| Compound | Symmetry | Case | Functional | Remark | Result | lab value |
|---|---|---|---|---|---|---|
| monoclinic NiPtCo₂Si₄ | No. 6 | at 6 GPa | PBEsol | - | density of states within about 0.2 eV of the Fermi level 0.291 states/eV per atom | - |
| Ba2LaTaO6 | C2/m | +2% biaxial strain in the (001) plane | RPBE | doubtful | electron effective mass 0.81 electron masses | - |
| triclinic InYGeSiO₇ | No. 1 | +2% biaxial strain in the (001) plane | PBE | - | electron effective mass 0.40 electron masses | - |
| ErS | F-43m | -2.25% biaxial strain in the (001) plane, other dimensions held | PET-OMat-S (machine-learned potential) | - | energy relative to the unstrained cell 11.37 meV/atom; mean in-plane stress, positive in tension -3.054 GPa | - |
| cubic Ni₂Mn₃Si | No. 227 | +0.5% biaxial strain in the (001) plane | PBEsol | - | density 7.051 g/cm³; mean distance to the nearest neighbour 2.374 Å; shortest distance from Si to its first shell of neighbours 2.294 Å; longest distance from Si to its first shell of neighbours 2.304 Å; strain normal to the (001) plane -0.361 % | - |
| orthorhombic MoVB₄ | No. 47 | - | MACE-MPA-0 (machine-learned potential) | - | lowest optical phonon at the zone centre (negative if imaginary) 165.3 cm⁻¹ | - |
| trigonal Ir₃Ru₄Re | No. 156 | -2% biaxial strain in the (11-20) plane | MACE-MPA-0 (machine-learned potential) | - | volume 13.9 Å³ per atom | - |
| Sc2InGaO6 | P1 | P1 order with 57% unlike pairs | SevenNet-0 (machine-learned potential) | - | elastic Debye temperature 431.3 K | - |
| monoclinic Hf₆CN₃ | No. 6 | - | PBEsol | - | volume 13.8 Å³ per atom | - |
| tetragonal Y₂MgGe₂ | No. 127 | +3% biaxial strain in the (100) plane | PBEsol | - | density of states within about 0.2 eV of the Fermi level 0.323 states/eV per atom; energy relative to the unstrained cell 17.63 meV/atom; mean in-plane stress, positive in tension 4.191 GPa | - |
| tetragonal BiNi₂Y₅ | No. 140 | +2.4% biaxial strain in the (001) plane | PBEsol | - | volume 24.5 Å³ per atom | - |
| MoP2 | C2/m | - | SevenNet-0 (machine-learned potential) | - | bulk modulus 174 GPa | MoP2 (Cmc21): bulk modulus = 238 GPa (equation-of-state fit to compression data) |